Calculated properties

[PBEsol] trigonal Hg4SSe2Te in P3m1 (remark: without LO-TO splitting): maximum zone-center phonon frequency (no LO-TO splitting) = 248 cm^-1
[PBE+D3(BJ)-ATM] zinc-blende aluminum nitride, +2% biaxial strain in (111), no Poisson relaxation (remark: without LO-TO splitting): maximum zone-center phonon frequency (no LO-TO splitting) = 627 cm^-1; vs expt.: AlN (F-43m): highest zone-centre phonon = 646 cm⁻¹ (film, infrared spectroscopic ellipsometry)
[PBE] hexagonal AlSn in P-6m2, -3% uniaxial strain parallel to [0001] (remark: without LO-TO splitting): maximum zone-center phonon frequency (no LO-TO splitting) = 227 cm^-1
[PET-MAD-S 1.6 (machine-learned potential)] CuInSe2 in P-4m2, at 2 GPa (remark: without LO-TO splitting): maximum zone-center phonon frequency (no LO-TO splitting) = 214 cm^-1; vs expt.: CuInSe2 (I-42d) at ambient pressure: highest zone-centre phonon = 212 cm⁻¹ (unpolarised far-infrared reflectivity)
[LDA] In2NSb in P-4m2 (remark: without LO-TO splitting): maximum zone-center phonon frequency (no LO-TO splitting) = 453 cm^-1
[PBE] gallium nitride, (10-10) biaxial strain, ε = +1.6% (remark: without LO-TO splitting): maximum zone-center phonon frequency (no LO-TO splitting) = 630 cm^-1; vs expt.: unstrained GaN (P63mc): highest zone-centre phonon = 692 cm⁻¹ (300 K, inelastic x-ray scattering)
[PBEsol] BaAg2S2 in P-3m1 (remark: without LO-TO splitting): maximum zone-center phonon frequency (no LO-TO splitting) = 259 cm^-1
[PBEsol] rhombohedral GeLi2MoO6 in R-3, applied [11-20]–[1-100] shear of +4.5% (remark: without LO-TO splitting): maximum zone-center phonon frequency (no LO-TO splitting) = 860 cm^-1
[PET-OMat-S (machine-learned potential)] cubic BiCu4In in F-43m (remark: without LO-TO splitting): maximum zone-center phonon frequency (no LO-TO splitting) = 226 cm^-1
[PET-OMAD-S (machine-learned potential)] monoclinic C4Ta2TiV in P2/m (remark: without LO-TO splitting): maximum zone-center phonon frequency (no LO-TO splitting) = 728 cm^-1
[PBE] matlockite (PbFCl) in P4/nmm (remark: without LO-TO splitting): maximum zone-center phonon frequency (no LO-TO splitting) = 277 cm^-1
[PBEsol] CsCl-type SiRu in Pm-3m, +1.6% biaxial strain in the (001) plane (remark: without LO-TO splitting): maximum zone-center phonon frequency (no LO-TO splitting) = 221 cm^-1
[PET-OMat-S+D3(BJ) (machine-learned potential)] hexagonal MoS4W in P-6m2, +2.25% biaxial strain in (0001), no Poisson relaxation (remark: without LO-TO splitting): maximum zone-center phonon frequency (no LO-TO splitting) = 453 cm^-1
[GFN1-xTB (tight binding)] CSi3 in P-4m2 (remark: without LO-TO splitting): maximum zone-center phonon frequency (no LO-TO splitting) = 524 cm^-1
[MACE-MPA-0 (machine-learned potential)] monoclinic GeHfNb3Si3 in Pm (remark: without LO-TO splitting): maximum zone-center phonon frequency (no LO-TO splitting) = 398 cm^-1
[Stillinger-Weber (force field)] hexagonal zinc selenide (remark: without LO-TO splitting): maximum zone-center phonon frequency (no LO-TO splitting) = 338 cm^-1; vs expt.: ZnSe (zinc blende, F-43m): highest zone-centre phonon = 205 cm⁻¹ (powder, 300 K, Raman scattering)